Simulation summary

* Fe3Co (space group P2/m): PBEsol+SOC density of states within about 0.2 eV of the Fermi level 0.688 states/eV per atom, largest spin moment on one atom 2.460 μB, largest orbital moment on one atom, in size 0.078 μB
* LaAlOSe2 (space group P4/nmm): GGA-PBEsol volume 20.5 Å³ per atom
* TiBr2Cl (space group Amm2): HSE06+D3 volume 28.4 Å³ per atom
* GdOF (space group Cmme): GGA-PBEsol density 8.862 g/cm³, mean distance to the nearest neighbour 2.303 Å, lattice constant a 4.850 Å, lattice constant b 4.854 Å, lattice constant c 6.121 Å, mean distance from the Gd site to its 9 nearest neighbours 2.415 Å; vs experiment: GdOF (phase not stated): density 7.67 g/cm³
* Mg4CdSnS6 (space group P2/m), in the unit cell of Mg4CdZnS6: GGA-PBEsol electron effective mass 0.31 electron masses
* Fe2Pt2PdNi (space group P4mm): SCAN+rVV10 calculated band gap 0.00 eV
* ScAgZrSe4 (space group Imma): PET-OMat-S (machine-learned potential) bulk modulus 59 GPa
* Ga2B5N6P (space group R3m), (0001) biaxial strain, ε_∥ = +2%, ε_⊥ = 0: GGA-PBEsol density of states within about 0.4 eV of the Fermi level 0.039 states/eV per atom, energy relative to the unstrained cell 10.44 meV/atom, mean in-plane stress, positive in tension 10.38 GPa
* CaOsF6 (space group R-3m): DFT-LDA spin polarisation near the Fermi level -100 %, largest spin moment on one atom 1.538 μB
* pyrite-type PbO2, +0.5% isotropic strain within the (001) plane: WC volume 13.5 Å³ per atom; vs experiment: unstrained PbO2 (P42/mnm): volume 13.88 Å³/atom (diffraction)
* Zr10NbW (space group P-1): OFR2 density of states within about 0.4 eV of the Fermi level 1.412 states/eV per atom
* Sc4AsSb2Bi (space group P2/m), at 0.5 GPa: r²SCAN volume 24.5 Å³ per atom
* C2H4O2SSe (space group Pc), uniaxial strain ε = -2% along [010]: HSE06+D3 (remark: doubtful) hole mass (harmonic mean over directions) 1.644 m_e
* ScGa6As7 (space group R3m): r²SCAN formation energy -0.52 eV per atom
* beta-ZrSi: r2SCAN+D3(BJ) volume 17.4 Å³ per atom; vs experiment: volume 17.49 Å³/atom (diffraction)
* Ca5Cd4Al (space group P4/mmm): r2SCAN+SOC formation energy -0.34 eV per atom
* pyrite-type GeN2, uniaxial strain ε = -2% along [111]: r²SCAN electron effective mass 0.52 electron masses
* Cu2GeTe3 (space group Imm2): GGA-PBEsol formation energy -0.07 eV per atom; vs experiment: Cu2GeTe3 (phase not stated): formation enthalpy -92 kJ/mol (298 K, EMF)
* Sr3Hg2P4 (space group C2/m): PET-MAD-S 1.6 (machine-learned potential) bulk modulus 50 GPa
* GaTaO4 (space group Immm): GGA-PBEsol static dielectric constant 43.0
* Ca2Ag (space group P-62m): r²SCAN density 3.391 g/cm³, mean distance to the nearest neighbour 3.207 Å, lattice constant a 8.267 Å, lattice constant c 4.667 Å, shortest distance from Ag to another atom 3.118 Å
* BaMgAu2As2 (space group P-3m1): r²SCAN density 8.573 g/cm³, mean distance to the nearest neighbour 2.777 Å, lattice constant a 4.433 Å, lattice constant c 8.028 Å, mean distance from the Mg site to its 12 nearest neighbours 3.052 Å
* ZrRuFeSn (space group F-43m): optPBE-vdW lowest optical phonon at the zone centre (negative if imaginary) 184.6 cm⁻¹
* Ga3Al3As2Sb4 (space group P3m1), -0.8% isotropic strain within the (10-10) plane: optPBE-vdW energy relative to the unstrained cell 1.220 meV/atom, mean in-plane stress, positive in tension -0.843 GPa